First-principles data

When CaPtGa (space group Pnma) (c > a > b) is calculated with r2SCAN, the length of lattice vector a is 7.116 Å, the cell length b is 4.409 Å and the length of lattice vector c is 7.575 Å. In the lab, it shows a = 7.184, b = 4.429, c = 7.595 Å (diffraction, on the paper's own axes).
When a 5-atom Ta cluster on bare TiN(100) (lowest flat-lying form) is calculated with r2SCAN+rVV10 (remark: the program warned about an electronic state), the r_min(Ta-Ta) within the cluster is 2.55 Å, the min. distance to a surface nitrogen atom is 1.97 Å, the Q_Bader of the cluster is 0.89 e, the sum of the Hirshfeld spin moments of the cluster atoms is 2.3 μB and the adhesion energy of the cluster to the support, without cluster relaxation energy (positive = attractive) is 16.37 eV.
When the gas-phase dissociation BH3(AsH3) → BH2(AsH3) + H is calculated with PBE0-D3(BJ)//ωB97X-D3(BJ) (remark: not checked against measurements), the BDE at 0 K is 3.89 eV.
When the etch step (*O)2Si(OH)2 + H2O(g) + H2O(g) → (*O)Si(OH)3 + *OH + H2O(g) (H2O breaking the Si-O back bond, with a second H2O as the proton's relay; once the site has reacted with 1 H2O) on amorphous SiO2 with 4.1 OH per nm² (at the Si that starts bonded to O at 1.62, O at 1.63, O at 1.63 and O at 1.64 Å, whose 1.63 Å bond breaks, 1.45 nm² cell) is calculated with r2SCAN+rVV10 (remark: one patch of a glass that a learned potential made; one site of one small amorphous model; the surface is metastable, as it has a lower form), the ZPE correction to Ea (adsorbed state → TS) is 0.00 eV, the zero-point energy correction to the TS energy with respect to the isolated reactants is 0.22 eV, the vibrational zero-point term in the energy of co-adsorption of both unreacted molecules is 0.22 eV and the ZPE(separated products) − ZPE(separated reactants) is 0.09 eV.
When an O atom (neighbours Ga at 1.88 Å (which has 4 O), Ga at 1.92 Å (5 O), In at 2.11 Å (4 O); 3.41 Å from the defect) at an O vacancy (charge 0; the missing O was bonded to 2 In and 2 Zn; nearest metals In at 1.8 Å, In at 2.2 Å, Zn at 2.5 Å and Zn at 2.6 Å) in a-InGaZnO4 at a low density of 5.24 g/cm³ is calculated with LAK with a full core hole on r2SCAN geometries (remark: such values missed their lab check; a learned potential made the glass), the shift in the O K-edge absorption threshold with respect to the same atom without the defect is 0.03 eV and the O K-edge absorption centroid shift relative to the same atom without the defect is 0.50 eV.
When the gas-phase dissociation AlMe2(iPr) → AlMe(iPr) + CH3 is calculated with B2GP-PLYP-D3(BJ)//ωB97X-D3(BJ) (remark: not checked against measurements), the BDE at 0 K is 3.44 eV.
When the band of the bend of CH bonded to two C and Ru (mixed with the skeletal bend at CH bonded to two C and Ru; the 6th highest in wavenumber of 6 such; 5 modes per cell) at the reacting site after the step Si-H* + RuCp2 → Si-Ru(C5H5)* + CpH on Si(100)-(2×1):H with one H bonded to each Si of every dimer (A_cell = 1.2 nm²) is calculated with PBEsol (remark: the product may have lower forms), the harmonic vibrational frequency (intensity-weighted average) is 797 cm^-1.
We ran r2SCAN with semicore states on an O atom (bonded to 3 In at 2.04 to 2.13 Å) in amorphous In-Ga-Zn oxide (In:Ga:Zn = 4:2:3) (defect-free, quenched sample 5) (remark: such values missed their lab check; a learned potential made the glass) and found that its ¹⁷O QCC (C_Q) is 5.20 MHz.
We ran RPBE ΔSCF on r2SCAN+rVV10 geometries on a Cl atom (bonded to Si) of intact adsorbed SiMeCl3 on pristine RuAl(110) (at a coverage of 1.00/nm²) (remark: its lab check passed, but had no case like this; at best metastable, as a reacted form is lower; the hole is probably overscreened in this small cell; a charge-transfer final state, so the main line may lie higher) and found that its Fermi-referenced Cl 2p3/2 XPS binding energy calibrated to a single measured peak is 200.67 eV.
We ran r2SCAN with half a core hole on an O atom (neighbours Ga at 1.93 Å (which has 5 O), Zn at 1.98 Å (5 O), Zn at 2.00 Å (4 O), In at 2.13 Å (6 O)) in amorphous In-Ga-Zn oxide (In:Ga:Zn = 2:1:2) (defect-free, quenched sample 2, 1 eV broadening, energy scale calibrated to ZnO's measured peak) (remark: such values missed their lab check; a learned potential made the glass) and found that its onset energy of the oxygen K-edge NEXAFS spectrum at the 0.25 Mb level is 532.42 eV, its E_centroid (O K-edge XAS, 528–548 eV) is 539.18 eV, its O K-edge XAS peak position (1st of 3 peaks) is 535.2 eV, its E_peak (O K-edge XAS, 2nd of 3 peaks) is 537.7 eV and its photon energy at the 3rd of 3 O K-edge absorption maxima is 541.5 eV.
When the aqueous cleavage of the Ge-O bond of GeCl3-OGeH3 (a cluster model of GeO2) by HF2⁻ (3 further explicit waters, etchant at 1 mol/L, associative path) is calculated with ωB97M-V/SMD//B3LYP-D4 (remark: this method missed its lab check), the ΔG‡ of TS4 (Ge–O bond scission) measured from the separated reactants at 25 °C is 21.1 kJ mol⁻¹ and the product-complex free energy at 25 °C, referenced to the free reactants is -24.9 kJ mol⁻¹.
When delta-AuSn is calculated with PBEsol (remark: not checked against measurements), the G/A (ballistic) across (0001) is 0.682 ×10¹⁵ S/m², the G/A (ballistic) across (10-10) is 0.709 ×10¹⁵ S/m², the G/A (ballistic) across (11-20) is 0.722 ×10¹⁵ S/m², the G/A (ballistic) across (10-11) is 0.681 ×10¹⁵ S/m² and the average Sharvin conductance per unit area over all plane orientations is 0.685 ×10¹⁵ S/m².